DFT results

## P3N3F6 (Pnma)
DFT (r2SCAN) results
bulk modulus: 7 GPa

## As$_4$Cs$_8$Ge$_{12}$Li$_3$Na (R3)
hybrid DFT (HSE06) results
energy of formation: -0.31 eV/atom

## V3AlC2 (P63/mmc)
DFT (r2SCAN) results
shear modulus: 163 GPa
Young's modulus: 389 GPa

## B$_2$C$_3$Ti$_5$ (Cmmm)
DFT (r2SCAN) results
energy of formation: -0.96 eV/atom

## Ag$_2$NiTi$_2$ (I4/mmm)
DFT (r2SCAN) results
calculated band gap: 0.00 eV

## Ag$_5$Fe$_4$Ga$_3$Se$_{12}$ (C2)
DFT (r2SCAN) results
volume: 24.2 Å³/atom

## mullite-type Bi$_2$Ga$_4$O$_9$
hybrid DFT (HSE06) results
calculated least direct gap: 4.29 eV
calculated band gap with spin-orbit coupling: 4.08 eV
lab value: band gap = 2.75 eV (powder)

## BCo$_{34}$LiO$_{36}$ (Pm)
r²SCAN+U results
volume: 11.7 Å³/atom